According to GFN1-xTB (tight binding), InP (indium phosphide) (-1.2% (110) biaxial strain) has an average volume per atom of 26 A^3/atom. When unstrained InP (F-43m) is measured, the volume is 25.27 Å³/atom (diffraction).
At the PET-OMat-S (machine-learned potential) level, hexagonal AgGeN in P6₃mc, no. 186 shows an average volume per atom of 15 A^3/atom.
At the r²SCAN level, 19H-SiC in P3m1 shows an average volume per atom of 10 A^3/atom. When it is measured, the volume is 10.34 Å³/atom (diffraction).
At the PBE level, zinc-blende AlP in F-43m (+1.5% uniaxial strain along [001]) shows an average volume per atom of 21 A^3/atom.
According to PET-MAD-S 1.6 (machine-learned potential), rhombohedral MgZnO₂ (magnesium zinc oxide) in R3m, no. 160 (+1.6% (0001) biaxial strain) has an average volume per atom of 12 A^3/atom.
According to PBE+U, Cs2Al2V2O9 in P-1 has an average volume per atom of 19 A^3/atom.
At the PET-OMat-S (machine-learned potential) level, orthorhombic Ti₃MoSi₄ (titanium molybdenum silicide) in Pmmm, no. 47 (-0.75% (010) biaxial strain) shows an average volume per atom of 15 A^3/atom.
At the r2SCAN+D3(BJ) level, hexagonal MoReS₂Se₂ in P6̄m2, no. 187 (+1.5% (0001) biaxial strain) shows an average volume per atom of 19 A^3/atom.
At the SCAN level, θ-tantalum nitride shows an average volume per atom of 11 A^3/atom. When it is measured, the volume is 10.78 Å³/atom (diffraction).
According to PBE+D3(BJ), NaGaSSe in R3m has an average volume per atom of 24 A^3/atom.
According to PET-MAD-S 1.6 (machine-learned potential), rhombohedral MgZnSSe in R3m, no. 160 has an average volume per atom of 18 A^3/atom.
According to GFN1-xTB (tight binding), monoclinic ZrTi₄N₅ (zirconium titanium nitride) in C2/m, no. 12 (under uniaxial strain of -3% in the [010] direction) has an average volume per atom of 9 A^3/atom.
At the GFN1-xTB (tight binding) level, monoclinic TiMo₂SnS₈ (titanium molybdenum tin sulfide) in C2/m, no. 12 shows an average volume per atom of 19 A^3/atom.
According to PBE, Cu in Fm-3m has an average volume per atom of 12 A^3/atom. Measurements on Cu (Fm-3m) find a volume of 11.83 Å³/atom (diffraction).
At the PBE level, tetragonal LaBiSc₂O₆ (lanthanum bismuth scandium oxide) in I4̄2m, no. 121 shows an average volume per atom of 13 A^3/atom.
At the PBE level, matlockite PbFCl shows an average volume per atom of 21 A^3/atom. Experimentally, it has a volume of 20.32 Å³/atom (diffraction).